{"compound": "monoclinic silver plumbite", "space_group": "C2/c, No. 15", "system": "(010)-plane biaxial strain: -1.2%", "method": "DD-PBE0", "calculated energy band gap [eV]": 2.18}
{"compound": "hexagonal Ti₂ZrC", "space_group": "P6₃/mmc, No. 194", "method": "PET-OMAD-S (machine-learned potential)", "elastic constant C44 [GPa]": 29.87, "Poisson's ratio (Voigt–Reuss–Hill average)": 0.311, "aggregate compressional wave velocity VP [km s⁻¹]": 5.786, "aggregate shear-wave velocity VS [km s⁻¹]": 3.030, "Debye characteristic temperature from elastic data [K]": 407.2}
{"compound": "tetragonal Rh₃As₂", "space_group": "P4̄m2, No. 115", "method": "r2SCAN meta-GGA", "cell volume per atom [Å^3/atom]": 15.4}
{"compound": "orthorhombic Ti₄Ru₃Ag", "space_group": "Pmmm, No. 47", "method": "WC", "remark": "doubtful: it includes the strain energy of another functional's geometry", "formation energy from the elements [eV atom⁻¹]": -0.48}
{"compound": "CdHfN2", "space_group": "R-3m", "system": "-0.8% biaxial strain in the (0001) plane", "method": "HSE06 hybrid DFT", "cell volume per atom [Å^3/atom]": 12.4}
{"compound": "tetragonal WPd₃", "space_group": "I4/mmm, No. 139", "system": "at a pressure of 10 GPa", "method": "r2SCAN meta-GGA", "wavenumber of the lowest-lying optical phonon at the Brillouin zone centre (negative if imaginary) [cm-1]": 134.2}
{"compound": "SrS2", "space_group": "I4/mcm", "system": "at 3 GPa", "method": "GGA-PBEsol", "calculated energy band gap [eV]": 1.14, "expt.": "SrS2 (C2/c): band gap 2.47 eV (nanostructure, diffuse reflectance)"}
{"compound": "rhombohedral LiThNTe", "space_group": "R3̄m, No. 166", "method": "GGA-PBEsol", "elastic constant C13 [GPa]": 39.03, "elastic constant C33 [GPa]": 117.8, "elastic constant C44 [GPa]": 43.25, "Poisson's ratio (Voigt–Reuss–Hill average)": 0.265, "aggregate compressional wave velocity VP [km s⁻¹]": 4.059, "aggregate shear-wave velocity VS [km s⁻¹]": 2.294}
{"compound": "monoclinic monocalcium aluminate", "space_group": "P2₁/m, No. 11", "method": "r²SCAN+D3(BJ)", "wavenumber of the lowest-lying optical phonon at the Brillouin zone centre (negative if imaginary) [cm-1]": 162.2, "direction-averaged optical dielectric constant": 3.082, "directionally averaged long-wavelength refractive index": 1.756, "expt.": "CaAl2O4 (P21/c): refractive index 1.643 (at 589 nm, single value)"}
{"compound": "GaAlP2", "space_group": "P2/m", "method": "GGA-PBEsol", "wavenumber of the lowest-lying optical phonon at the Brillouin zone centre (negative if imaginary) [cm-1]": 70.63, "Tr(κL)/3 at 300 K [W/mK]": 30.54, "average κL at 300 K (isotopically pure) [W/mK]": 31.16}
{"compound": "HfZrPt4Ni2", "space_group": "I4/mmm", "method": "HSE06 hybrid DFT", "cell volume per atom [Å^3/atom]": 15.0}
{"compound": "Mo2SSeTe2", "space_group": "R3m", "method": "TASK", "harmonic mean of the directional hole effective masses [m_e]": 0.979}
{"compound": "BaIrTe", "space_group": "P-6m2", "method": "GGA-PBEsol", "DOS near EF (about ±0.2 eV) [states/eV per atom]": 0.860, "ħω_p (directional average) [eV]": 3.958, "Drude ħω_p (ab-plane component) [eV]": 4.745, "Drude ħω_p (c-axis component) [eV]": 1.402, "ρ0λ averaged over transport directions [10⁻¹⁶ Ω m²]": 16.31, "ρ0λ within the basal plane [10⁻¹⁶ Ω m²]": 12.00}
{"compound": "orthorhombic In₅NP₃As", "space_group": "Imm2, No. 44", "method": "SevenNet-l3i5 (machine-learned potential)", "Debye characteristic temperature from elastic data [K]": 281.6}
{"compound": "trigonal RaCd₂As₂", "space_group": "P3̄m1, No. 164", "method": "PET-MAD-S 1.6 (machine-learned potential)", "remark": "without LO-TO splitting", "highest Γ-point phonon frequency [cm-1]": 154}
{"compound": "orthorhombic LaCo₃Pd₂", "space_group": "Cmmm, No. 65", "method": "MACE-MPA-0 (machine-learned potential)", "remark": "without LO-TO splitting", "highest Γ-point phonon frequency [cm-1]": 237}
{"compound": "orthorhombic Fr₂CsRbPt₂H₄", "space_group": "Amm2, No. 38", "method": "BEEF-vdW", "highest zone-center phonon frequency of the computed cell [cm-1]": 1861, "mixing energy relative to Fr₃CsPt₂H₄ and CsRb₃Pt₂H₄ in the Amm2 structure [meV atom⁻¹]": 4.506}
{"compound": "monoclinic CdZn₃W₄O₁₆", "space_group": "P2, No. 3", "method": "r2SCAN meta-GGA", "cell volume per atom [Å^3/atom]": 11.4}
{"compound": "orthorhombic TaAlRu₃", "space_group": "Cmcm, No. 63", "method": "optB88-vdW", "DOS near EF (about ±0.2 eV) [states/eV per atom]": 0.645}
{"compound": "trigonal ordered GaP₀.₇₅As₀.₂₅", "space_group": "P3m1, No. 156", "system": "(112̄0)-plane biaxial strain: -1%", "method": "r2SCAN meta-GGA", "remark": "without LO-TO splitting", "highest Γ-point phonon frequency [cm-1]": 390}
{"compound": "In2BiSe", "space_group": "R-3m", "method": "r2SCAN meta-GGA", "bulk modulus B0 [GPa]": 51}
{"compound": "monoclinic HfSeTe", "space_group": "C2/m, No. 12", "method": "rVV10", "wavenumber of the lowest-lying optical phonon at the Brillouin zone centre (negative if imaginary) [cm-1]": 52.40}
{"compound": "Laves phase CsBi2", "space_group": "Fd-3m", "method": "MACE-MPA-0 (machine-learned potential)", "cell volume per atom [Å^3/atom]": 39.2}
{"compound": "orthorhombic TiVP", "space_group": "Pmmn, No. 59", "method": "GGA-PBEsol", "formation energy from the elements [eV atom⁻¹]": -1.13}